Within PET-OMat-S (machine-learned potential), B2AlIn5Sb4As4 in Imm2 is found to have an arithmetic mean of the Voigt and Reuss shear moduli of 25.71 GPa, a Young's modulus (Voigt–Reuss–Hill average) of 66.42 GPa, a maximum zone-centre phonon frequency ω_max of the modelled cell of 475.6 cm^-1, an excess enthalpy over a mechanical mixture of Cmm2 BAl3Sb2As2 and Cmm2 BIn3Sb2As2 of 9.610 meV/atom, a ν_VRH of 0.292 and a Vickers hardness (empirical model) of 3.882 GPa.

Na2AgCl3 in C2/m was studied in DFT-LDA, where its arithmetic mean of the Voigt and Reuss shear moduli equals 15.37 GPa, its Young's modulus (Voigt–Reuss–Hill average) equals 41.05 GPa, its ν_VRH equals 0.335, its longitudinal wave velocity of the polycrystalline aggregate equals 4.164 km/s, its polycrystalline shear wave velocity equals 2.073 km/s and its Debye characteristic temperature from elastic data equals 254.6 K.

Within MACE-MPA-0 (machine-learned potential), Ir3Ti2Zr3 in P6_3/mcm is found to have an arithmetic mean of the Voigt and Reuss shear moduli of 49.52 GPa, a Young's modulus (Voigt–Reuss–Hill average) of 133.3 GPa, a stiffness matrix element C11 of 212.5 GPa, a stiffness matrix element C12 of 130.7 GPa, a stiffness matrix element C13 of 93.11 GPa and a stiffness matrix element C33 of 238.3 GPa.

Within MEAM (force field), Ni2FeMn in Pmmm (remark: not the ground state) is found to have an arithmetic mean of the Voigt and Reuss shear moduli of 69.28 GPa, a Young's modulus (Voigt–Reuss–Hill average) of 183.4 GPa, a ν_VRH of 0.324, a longitudinal wave velocity of the polycrystalline aggregate of 5.706 km/s, a polycrystalline shear wave velocity of 2.913 km/s and a Debye characteristic temperature from elastic data of 429.2 K.

Hf6Si2P in P-62m was studied in PET-OMat-S (machine-learned potential), where its arithmetic mean of the Voigt and Reuss shear moduli equals 70.35 GPa, its Young's modulus (Voigt–Reuss–Hill average) equals 181.1 GPa, its stiffness matrix element C11 equals 230.9 GPa, its stiffness matrix element C12 equals 88.96 GPa, its stiffness matrix element C13 equals 110.7 GPa and its stiffness matrix element C33 equals 193.5 GPa.

MgGaAlS3Te in P1 was studied in DFT (r2SCAN), where its arithmetic mean of the Voigt and Reuss shear moduli equals 21.83 GPa, its Young's modulus (Voigt–Reuss–Hill average) equals 55.77 GPa, its ν_VRH equals 0.277, its longitudinal wave velocity of the polycrystalline aggregate equals 4.623 km/s, its polycrystalline shear wave velocity equals 2.567 km/s and its Debye characteristic temperature from elastic data equals 292.4 K.

In2ScY3N6 in Pmmm was studied in SevenNet-l3i5 (machine-learned potential), where its arithmetic mean of the Voigt and Reuss shear moduli equals 86.36 GPa, its Young's modulus (Voigt–Reuss–Hill average) equals 219.4 GPa, its maximum zone-centre phonon frequency ω_max of the modelled cell equals 541.0 cm^-1, its excess enthalpy over a mechanical mixture of Pmmm YScN2 and Pmmm YInN2 equals 20.37 meV/atom, its ν_VRH equals 0.270 and its longitudinal wave velocity of the polycrystalline aggregate equals 6.600 km/s.

VScYAsO8 in I-4m2 was studied in DFT (r2SCAN), where its arithmetic mean of the Voigt and Reuss shear moduli equals 60.37 GPa, its Young's modulus (Voigt–Reuss–Hill average) equals 159.4 GPa, its stiffness matrix element C11 equals 254.4 GPa, its stiffness matrix element C12 equals 54.92 GPa, its stiffness matrix element C13 equals 101.3 GPa and its stiffness matrix element C33 equals 334.2 GPa.

Pb8Se3S5 in P2/m was studied in PET-MAD-S 1.6 (machine-learned potential), where its arithmetic mean of the Voigt and Reuss shear moduli equals 22.96 GPa, its Young's modulus (Voigt–Reuss–Hill average) equals 60.16 GPa, its maximum zone-centre phonon frequency ω_max of the modelled cell equals 202.8 cm^-1, its ν_VRH equals 0.310, its longitudinal wave velocity of the polycrystalline aggregate equals 3.298 km/s and its polycrystalline shear wave velocity equals 1.730 km/s.

Bi4AuPd2 in R-3m was studied in MACE-MPA-0 (machine-learned potential), where its arithmetic mean of the Voigt and Reuss shear moduli equals 15.58 GPa, its Young's modulus (Voigt–Reuss–Hill average) equals 43.09 GPa, its stiffness matrix element C11 equals 80.28 GPa, its stiffness matrix element C12 equals 55.43 GPa, its stiffness matrix element C13 equals 48.60 GPa and its stiffness matrix element C33 equals 86.96 GPa.

Within SevenNet-l3i5 (machine-learned potential), CdSn5Te5S in Cm is found to have an arithmetic mean of the Voigt and Reuss shear moduli of 14.01 GPa, a Young's modulus (Voigt–Reuss–Hill average) of 36.07 GPa, a maximum zone-centre phonon frequency ω_max of the modelled cell of 171.5 cm^-1, a ν_VRH of 0.287, a longitudinal wave velocity of the polycrystalline aggregate of 2.777 km/s and a polycrystalline shear wave velocity of 1.518 km/s.

InLiCa10 in P-1 was studied in DFT (PBEsol), where its arithmetic mean of the Voigt and Reuss shear moduli equals 9.97 GPa, its Young's modulus (Voigt–Reuss–Hill average) equals 25.54 GPa, its maximum zone-centre phonon frequency ω_max of the modelled cell equals 260.0 cm^-1, its excess enthalpy over a mechanical mixture of C2/m Ca5In and C2/m Ca5Li equals -0.102 meV/atom, its ν_VRH equals 0.281 and its longitudinal wave velocity of the polycrystalline aggregate equals 4.071 km/s.

Within PET-MAD-S 1.6 (machine-learned potential), NbTiCN in P-6m2 is found to have an arithmetic mean of the Voigt and Reuss shear moduli of 102.1 GPa, a Young's modulus (Voigt–Reuss–Hill average) of 263.6 GPa, a stiffness matrix element C11 of 321.9 GPa, a stiffness matrix element C12 of 224.5 GPa, a stiffness matrix element C13 of 54.07 GPa and a stiffness matrix element C33 of 589.9 GPa. Experiment gives NbTiCN (alloy, Fm-3m) a Young's modulus of 460 GPa (sound velocity).

BiNiIn in F-43m was studied in MACE-MPA-0 (machine-learned potential), where its arithmetic mean of the Voigt and Reuss shear moduli equals 26.23 GPa, its Young's modulus (Voigt–Reuss–Hill average) equals 69.55 GPa, its stiffness matrix element C11 equals 125.5 GPa, its stiffness matrix element C12 equals 36.94 GPa, its stiffness matrix element C44 equals 18.21 GPa and its ν_VRH equals 0.326.

B4AlSb3As2 in Imm2 was studied in PET-MAD-S 1.6 (machine-learned potential), where its arithmetic mean of the Voigt and Reuss shear moduli equals 67.75 GPa, its Young's modulus (Voigt–Reuss–Hill average) equals 164.1 GPa, its maximum zone-centre phonon frequency ω_max of the modelled cell equals 635.2 cm^-1, its ν_VRH equals 0.211, its Vickers hardness (empirical model) equals 10.23 GPa and its longitudinal wave velocity of the polycrystalline aggregate equals 5.851 km/s.

Within MACE-MPA-0 (machine-learned potential), Mo4CrTaC4 in P2/m is found to have an arithmetic mean of the Voigt and Reuss shear moduli of 118.8 GPa, a Young's modulus (Voigt–Reuss–Hill average) of 310.9 GPa, a maximum zone-centre phonon frequency ω_max of the modelled cell of 597.1 cm^-1, an excess enthalpy over a mechanical mixture of R-3m TaMo2C2 and R-3m CrMo2C2 of -0.328 meV/atom, a ν_VRH of 0.308 and a longitudinal wave velocity of the polycrystalline aggregate of 6.651 km/s.

Ca3PBr3 in Pm-3m was studied in DFT (PBEsol), where its arithmetic mean of the Voigt and Reuss shear moduli equals 25.83 GPa, its Young's modulus (Voigt–Reuss–Hill average) equals 63.76 GPa, its stiffness matrix element C11 equals 95.11 GPa and its stiffness matrix element C12 equals 12.45 GPa.

Cr2MnO8 in P-3 was studied in rVV10, where its arithmetic mean of the Voigt and Reuss shear moduli equals 24.37 GPa, its Young's modulus (Voigt–Reuss–Hill average) equals 57.32 GPa, its stiffness matrix element C11 equals 81.25 GPa, its stiffness matrix element C12 equals -7.59 GPa, its stiffness matrix element C13 equals 21.95 GPa and its stiffness matrix element C33 equals 35.12 GPa.

Within hybrid DFT (HSE06), Mg2GeO4 in P-3m1 is found to have an arithmetic mean of the Voigt and Reuss shear moduli of 65.25 GPa, a Young's modulus (Voigt–Reuss–Hill average) of 165.2 GPa, a stiffness matrix element C11 of 176.0 GPa, a stiffness matrix element C12 of 77.06 GPa, a stiffness matrix element C13 of 61.00 GPa and a stiffness matrix element C33 of 341.7 GPa. Experiment gives Mg2GeO4 (spinel, Fd-3m) a shear modulus of 110 GPa (single crystal, 298 K).

Within DFT (PBEsol), ZnCa2SrO4 in Cmcm is found to have an arithmetic mean of the Voigt and Reuss shear moduli of 57.27 GPa, a Young's modulus (Voigt–Reuss–Hill average) of 145.5 GPa and a ν_VRH of 0.270.

infinite-layer CuCaO2 was studied in PET-OMAD-S (machine-learned potential), where its arithmetic mean of the Voigt and Reuss shear moduli equals 64.45 GPa, its Young's modulus (Voigt–Reuss–Hill average) equals 166.0 GPa, its stiffness matrix element C11 equals 314.9 GPa, its stiffness matrix element C12 equals 157.4 GPa, its stiffness matrix element C13 equals 38.10 GPa and its stiffness matrix element C33 equals 175.1 GPa.

Y2Sc2CSn2 in I4/mmm was studied in MACE-MPA-0 (machine-learned potential), where its arithmetic mean of the Voigt and Reuss shear moduli equals 53.48 GPa, its Young's modulus (Voigt–Reuss–Hill average) equals 130.3 GPa, its stiffness matrix element C11 equals 162.2 GPa, its stiffness matrix element C12 equals 45.81 GPa, its stiffness matrix element C13 equals 34.70 GPa and its stiffness matrix element C33 equals 142.2 GPa.

Within MACE-MPA-0 (machine-learned potential), W5V4 in C2/m is found to have an arithmetic mean of the Voigt and Reuss shear moduli of 92.48 GPa, a Young's modulus (Voigt–Reuss–Hill average) of 250.9 GPa, a ν_VRH of 0.356, a longitudinal wave velocity of the polycrystalline aggregate of 5.481 km/s, a polycrystalline shear wave velocity of 2.588 km/s and a Debye characteristic temperature from elastic data of 351.5 K.

Cd5STe3Se in Cm was studied in PET-MAD-S 1.6 (machine-learned potential), where its arithmetic mean of the Voigt and Reuss shear moduli equals 24.83 GPa, its Young's modulus (Voigt–Reuss–Hill average) equals 63.80 GPa, its maximum zone-centre phonon frequency ω_max of the modelled cell equals 199.3 cm^-1, its ν_VRH equals 0.285, its longitudinal wave velocity of the polycrystalline aggregate equals 3.472 km/s and its polycrystalline shear wave velocity equals 1.905 km/s.

Mn5Co2 in C2/c was studied in MEAM (force field), where its arithmetic mean of the Voigt and Reuss shear moduli equals 43.44 GPa, its Young's modulus (Voigt–Reuss–Hill average) equals 119.3 GPa, its ν_VRH equals 0.373, its longitudinal wave velocity of the polycrystalline aggregate equals 5.218 km/s, its polycrystalline shear wave velocity equals 2.349 km/s and its Debye characteristic temperature from elastic data equals 346.2 K.

InAlMgTe4 in Ama2 was studied in PET-OMAD-S (machine-learned potential), where its arithmetic mean of the Voigt and Reuss shear moduli equals 13.57 GPa, its Young's modulus (Voigt–Reuss–Hill average) equals 35.15 GPa, its maximum zone-centre phonon frequency ω_max of the modelled cell equals 318.4 cm^-1, its excess enthalpy over a mechanical mixture of Ama2 MgAl2Te4 and Ama2 MgIn2Te4 equals 2.911 meV/atom, its ν_VRH equals 0.295 and its longitudinal wave velocity of the polycrystalline aggregate equals 3.092 km/s.

GaAgMg2Se4 in I-42m was studied in PET-OMat-S (machine-learned potential), where its arithmetic mean of the Voigt and Reuss shear moduli equals 15.53 GPa, its Young's modulus (Voigt–Reuss–Hill average) equals 41.93 GPa, its stiffness matrix element C11 equals 60.13 GPa, its stiffness matrix element C12 equals 39.86 GPa, its stiffness matrix element C13 equals 40.58 GPa and its stiffness matrix element C33 equals 56.33 GPa.

RbHgBiBr6 in P312 was studied in MACE-MPA-0+D3(BJ) (machine-learned potential), where its arithmetic mean of the Voigt and Reuss shear moduli equals 4.15 GPa, its Young's modulus (Voigt–Reuss–Hill average) equals 11.33 GPa, its stiffness matrix element C11 equals 26.89 GPa, its stiffness matrix element C12 equals 17.88 GPa, its stiffness matrix element C13 equals 9.18 GPa and its stiffness matrix element C33 equals 13.84 GPa.

Bi4In2Ba3 in C2/m was studied in PET-OMAD-S (machine-learned potential), where its arithmetic mean of the Voigt and Reuss shear moduli equals 10.80 GPa, its Young's modulus (Voigt–Reuss–Hill average) equals 28.25 GPa, its ν_VRH equals 0.307, its longitudinal wave velocity of the polycrystalline aggregate equals 2.305 km/s, its polycrystalline shear wave velocity equals 1.216 km/s and its Debye characteristic temperature from elastic data equals 121.1 K.

Ba4Zn2As2BiSb in Pm was studied in SevenNet-0 (machine-learned potential), where its arithmetic mean of the Voigt and Reuss shear moduli equals 11.14 GPa, its Young's modulus (Voigt–Reuss–Hill average) equals 29.44 GPa, its maximum zone-centre phonon frequency ω_max of the modelled cell equals 205.4 cm^-1, its excess enthalpy over a mechanical mixture of P21/m Ba2ZnAsSb and P21/m Ba2ZnAsBi equals 1.149 meV/atom, its ν_VRH equals 0.321 and its longitudinal wave velocity of the polycrystalline aggregate equals 2.846 km/s.

CoRhIrTa in P-1 was studied in SevenNet-l3i5 (machine-learned potential), where its arithmetic mean of the Voigt and Reuss shear moduli equals 81.70 GPa, its Young's modulus (Voigt–Reuss–Hill average) equals 222.3 GPa, its ν_VRH equals 0.361, its longitudinal wave velocity of the polycrystalline aggregate equals 4.899 km/s, its polycrystalline shear wave velocity equals 2.288 km/s and its Debye characteristic temperature from elastic data equals 316.5 K.

Within PET-OMAD-S (machine-learned potential), Y6Cu2Zn3Ag in I4mm is found to have an arithmetic mean of the Voigt and Reuss shear moduli of 30.40 GPa, a Young's modulus (Voigt–Reuss–Hill average) of 79.02 GPa, a maximum zone-centre phonon frequency ω_max of the modelled cell of 163.4 cm^-1, an excess enthalpy over a mechanical mixture of P4/mmm Y3CuZn2 and P4/mmm Y3CuAg2 of 0.581 meV/atom, a ν_VRH of 0.299 and a longitudinal wave velocity of the polycrystalline aggregate of 4.132 km/s.